Computed values

AM05 gives Ti$_2$RhC (P6$_3$/mmc, no. 194) (remark: doubtful: it includes the strain energy of another functional's geometry) an E$_{form}$ of -0.77 eV/atom. DFT (r2SCAN) predicts that BaAl$_2$As$_2$ (R$\bar{3}$m, no. 166) has a V/N of 26.4 Å³/atom. DFT (LDA) predicts that CaMg2Pt2 (I4/mmm) (on the lattice of CaMg2Au2) has a density of states within about 0.2 eV of the Fermi energy of 0.362 states/eV per atom. DFT (r2SCAN) predicts that V$_2$Sn (I4/mmm, no. 139) (P = 9 GPa) has a V/N of 14.9 Å³/atom. DFT (LDA) gives Sn$_2$CGe (P6$_3$mc, no. 186) a V/N of 20.8 Å³/atom. PET-MAD-S 1.6 (machine-learned potential) predicts that trigonal CsNaSeF6 (P312) ((0001)-plane biaxial strain: -2%) has a strain energy per atom of 2.072 meV atom⁻¹ and an average in-plane stress (σ$_{xx}$ + σ$_{yy}$)/2 (tensile > 0) of -0.844 GPa. hybrid DFT (HSE06) predicts that Nb$_3$V$_2$Ge (Cmmm, no. 65) has a V/N of 15.7 Å³/atom. DFT (PBEsol) predicts that Zr$_2$CrN (R$\bar{3}$m, no. 166) has a lowest optical phonon frequency at Γ (imaginary shown as negative) of 91.41 cm⁻¹. DFT (r2SCAN) predicts that Ge2Sn4Se5Te (P3m1) (-1.5% biaxial strain in the (11-20) plane, other dimensions held) has a lowest optical phonon frequency at Γ (imaginary shown as negative) of 26.34 cm⁻¹. r2SCAN+rVV10 predicts that strontium indate (Fd$\bar{3}$m, no. 227) has a V/N of 15.0 Å³/atom. When SrIn2O4 (Pnma) is measured, the volume is 13.10 Å³/atom (diffraction). DFT (r2SCAN) predicts that LaCuO3 (R-3c) has a lowest optical phonon frequency at Γ (imaginary shown as negative) of 55.22 cm⁻¹. PET-OMAD-S (machine-learned potential) gives CaZnPtGe$_2$ (I$\bar{4}$m2, no. 119) an E$_{form}$ of -0.59 eV/atom. DFT (r2SCAN) gives alpha-beryllium oxide (remark: without LO-TO splitting) a highest optical phonon frequency at Γ of 890 cm⁻¹. Experimentally, it has a highest zone-centre phonon of 1097 cm⁻¹ (bromellite, Raman). DFT (PBEsol) gives ZnSc$_2$Hf (P4/mmm, no. 123) (remark: without LO-TO splitting) a highest optical phonon frequency at Γ of 197 cm⁻¹. SevenNet-l3i5 (machine-learned potential) gives Y$_2$In$_2$S (R$\bar{3}$m, no. 166) (remark: without LO-TO splitting) a highest optical phonon frequency at Γ of 273 cm⁻¹. DFT (PBEsol) gives germanium ditelluride (I$\bar{4}$2d, no. 122) a volumetric mass density of 5.703 g cm⁻³, a mean nearest-neighbour (NN) spacing of 2.613 Å, a length of lattice vector a of 5.840 Å, a c-axis length of 11.19 Å and a mean bond length between the Te site and its 2 nearest neighbours of 2.613 Å.